DFT results

PBEsol predicts that rutile germania (space group P4_2/mnm, tetragonal) has a polycrystalline shear modulus in the Voigt-Reuss-Hill approximation of 132.1 GPa, a VRH-averaged elastic modulus E of 332.5 GPa, an elastic stiffness constant C11 of 291.0 GPa, an elastic stiffness constant C12 of 171.9 GPa and an elastic stiffness constant C13 of 167.2 GPa. Experimentally, GeO2 (P42/mnm) has a shear modulus of 150 GPa (tetragonal, isotropic average), a Young's modulus of 378 GPa (tetragonal, isotropic average), a C11 of 337.2 GPa (single crystal, ultrasonics), a C12 of 188.2 GPa (rutile structure, 298 K) and a C13 of 187.4 GPa (single crystal, ultrasonics).
PBE predicts that α-tin (space group Fd-3m, cubic) has a ν_H of 0.247, a H_V (empirical estimate) of 3.133 GPa, an aggregate compressional wave velocity V_P of 3.422 km s⁻¹, an aggregate shear-wave velocity V_S of 1.983 km s⁻¹ and a Debye temperature (elastic) of 196.0 K. Experiment gives Sn (Fd-3m) a Debye temperature of 210 K (gray, calorimetric, low-temperature limit). Experiment gives Sn (I41/amd) a Poisson's ratio of 0.33 (293 K, annealed), a Knoop hardness of 0.0706 GPa (polycrystal, 50 g load), a longitudinal speed of sound of 3220 m/s, or 3.22 km/s (from measured elastic properties) and a transverse speed of sound of 1.67 km/s (293 K, isotropic solid).
PBEsol gives Mo5RuAl2 (space group P-4m2, tetragonal) (under biaxial strain of +0.8% in the (110) plane) a volume per atom of 14.8 Å³ per atom.
GFN1-xTB (tight binding) gives In4GaP2As3 (space group R3m, rhombohedral) (under biaxial strain of -0.5% in the (11-20) plane) a strain energy of 0.341 meV/atom and a mean in-plane stress σ_∥ (positive = tensile) of -0.418 GPa.